DFT results

- cubic TiMo (space group Pm-3m, no. 221): r²SCAN theoretical band gap 0.00 eV
- (110)-oriented cubic NbFeIrAl surface (space group F-43m, no. 216), thickness t = 8.6 Å: HSE06 density of states within about 0.2 eV of the Fermi level 0.261 states/eV per atom, spin polarisation near the Fermi level 25.35 %, largest spin moment on one atom 2.871 μB
- triclinic ordered W0.5Mo0.5S1.5Se0.5 (space group P-1, no. 2), Re-for-Mo substitution (Re(Mo)), 1/4 substitution: optPBE-vdW theoretical widest gap near the Fermi level 0.510 eV, theoretical gap between filled and empty levels 0.000 eV
- cubic manganese diantimonide (space group Pa-3, no. 205): SevenNet-0 (machine-learned potential) lowest optical phonon at the zone centre (negative if imaginary) 58.48 cm⁻¹
- (11-20)-oriented trigonal MnCu3Al6 surface (space group P3m1, no. 156), thickness t = 6.1 Å: r²SCAN mean distance to the nearest neighbour 2.473 Å, distance between the film's outermost nuclei 4.534 Å, shortest distance between two atoms 2.432 Å
- LuAlSi (space group Cmcm), neutral Lu-on-Al antisite, 36-atom cell: PBEsol density of states within about 0.4 eV of the Fermi level 0.348 states/eV per atom
- MgRuIrGe (space group F-43m), Sn substituting for Mg, 1 in 8: LDA (remark: doubtful: it includes the strain energy of another functional's geometry) substitution energy 0.41 eV
- monoclinic Ag7Cu2 (space group C2/m, no. 12), neutral Ag vacancy (V(Ag)) (site 4 of 4), 27-atom simulation cell, Cu-rich chemical potentials: r²SCAN formation energy 1.02 eV
- SnPb2Mg2Se2Te3 (space group Imm2): HSE06 volume 28.8 Å³/atom
- triclinic Sn3PO4F3 (space group P1, no. 1): PBEsol theoretical widest gap near the Fermi level 3.732 eV, theoretical gap between filled and empty levels 3.732 eV; vs measured: Sn3PO4F3 (R3): optical gap 4.31 eV (at room temperature, by diffuse reflectance, on a powder)
- Hg5O4Cl2 (space group Ibam), neutral Hg vacancy (site 3 of 3), 44-atom cell, from the pure elements: HSE06 (remark: doubtful: it includes the strain energy of another functional's geometry) formation energy 4.06 eV
- tetragonal Sc3Rh2Al (space group P4/mmm, no. 123), neutral Rh-on-Sc antisite defect (Rh(Sc)) (next to 4 Al, 4 Rh and 6 Sc), 24-atom simulation cell: HSE06 density of states within about 0.4 eV of the Fermi level 0.371 states/eV per atom
- triclinic Ta5Cu4Ge4 (space group P-1, no. 2), neutral N in an interstitial position (N(i)), 26-atom simulation cell: r²SCAN density of states within about 0.4 eV of the Fermi level 0.323 states/eV per atom
- trigonal Ga6P5Sb (space group P3m1, no. 156), neutral Ga-on-P antisite defect (Ga(P)) (site 1 of 5), 48-atom supercell, elemental reference states: BEEF-vdW (remark: doubtful: it includes the strain energy of another functional's geometry) formation energy 1.41 eV
- monoclinic Hf2Zr6SiCN4 (space group C2, no. 5): PET-MAD-S 1.6 (machine-learned potential) shear modulus (Hill average) 114.0 GPa, Young's modulus (Hill average) 280.4 GPa, highest zone-centre vibration of the computed cell 641.1 cm⁻¹, energy of mixing from HfZr3CN2 and HfZr3SiN2 in the Imm2 structure -4.195 meV/atom, Poisson's ratio (Hill average) 0.230, longitudinal speed of sound in a polycrystal 6.441 km/s
- hexagonal SrPtGa (space group P-6m2, no. 187): PBEsol formation energy -0.77 eV/atom